Computed values

L12 CuPt3; SevenNet-l3i5 (machine-learned potential); cell volume per atom 14.9 A^3/atom
W3MoO12 (space group R-3); HSE06@PBE; calculated minimum direct band gap 1.998 eV
Cd5Se4Te (space group I-4m2); PET-OMat-S (machine-learned potential); c44 21.19 GPa; Poisson's ratio (Voigt–Reuss–Hill average) 0.340; longitudinal acoustic velocity (polycrystalline average) 3.411 km/s; transverse elastic wave velocity in the polycrystal 1.681 km/s; θ_D from the mean sound velocity 178.6 K
CeRhHg2In3 (space group P-4m2); revTPSS; D(E) averaged from about 0.2 eV below to about 0.2 eV above E_F 0.943 states/eV per atom; DOS spin polarization near E_F 54.25 %; largest on-site spin moment 0.737 μB
cubic strontium titanium oxide; PW91 (remark: doubtful: it includes the strain energy of another functional's geometry); relative energy vs. the R3m polymorph 0.86 meV atom⁻¹
InAlPSb (space group P3m1); PET-MAD-S 1.6 (machine-learned potential); bulk modulus B 57 GPa
LiTaS3 (space group R3c); r²SCAN; calculated VBM–CBM gap 1.19 eV
Ba3Si2 (space group P43212); PBEsol (remark: doubtful: it includes the strain energy of another functional's geometry); E_form -0.44 eV/atom
Mg4Ge2SnSiN8 (space group P1), [001], [100] shear strain component = +0.75%; PBE; E_strain 0.185 meV atom⁻¹; shear stress τ 0.652 GPa
VMo2Mn6Ni3 (space group R-3m); PBE; unit-cell parameter a 5.121 Å; unit-cell parameter c 19.02 Å
Cs2SiF6 (caesium hexafluorosilicate) (space group Fm-3m), -1% uniaxial strain parallel to [111]; r²SCAN+D3(BJ) (remark: without LO-TO splitting); highest Γ-point phonon frequency 721 1/cm; vs experimental value: unstrained Cs2SiF6 (Fm-3m): highest zone-centre phonon 723 cm⁻¹ (powder, infrared absorption in Nujol mull)
3R-molybdenum ditelluride (space group R3m); LDA; calculated VBM–CBM gap 0.68 eV; vs experimental value: MoTe2 (P63/mmc): band gap 1.0 eV (indirect, bulk)